HSE06 gives Si at the Ga position in intermetallic Y2Ir3Ga [P6_3/mmc] (1 in 6) a mean density of states in a window of roughly ±0.4 eV centred on EF of 0.396 states/eV per atom.
r2SCAN gives In5CP4 [I4/m] an enthalpy of formation of 0.25 eV/atom.
r2SCAN predicts that Ba2Y4Se3S3 [C2/m] has an enthalpy of formation of -2.21 eV/atom.
optB88-vdW predicts that TaW3Se6Te2 [P-6m2] has a mean density of states in a window of roughly ±0.4 eV centred on EF of 0.223 states/eV per atom.
PET-OMat-S (machine-learned potential) predicts that intermetallic Rh4PtAl5 [P4/mmm] has a lowest zone-centre optic mode frequency (negative when imaginary) of 55.69 cm⁻¹.
In experiments on undoped BiB2O4F (P32), the band gap is 4.43 eV (powder, 295 K, UV-Vis diffuse reflectance). HSE06 gives Ge substituting for B (next to 1 F and 3 O) in BiB2O4F [P32] (1 in 6) a calculated largest Eg near the Fermi energy of 1.705 eV, a calculated energy separation between the highest filled and lowest empty states of 1.459 eV, a net spin magnetic moment per cell of 1 Bohr magnetons and a maximum local spin moment of 0.148 Bohr magnetons.
AM05 predicts that a (10-10) slab of CoNiAs (cobalt nickel arsenide) [P-62m] (10.4 Å film) has a mean density of states in a window of roughly ±0.2 eV centred on EF of 0.997 states/eV per atom.
HSE06 predicts that double perovskite MgLa2IrO6(010) surface (11.2 Å film) has a net spin moment of 0.10 Bohr magnetons per atom.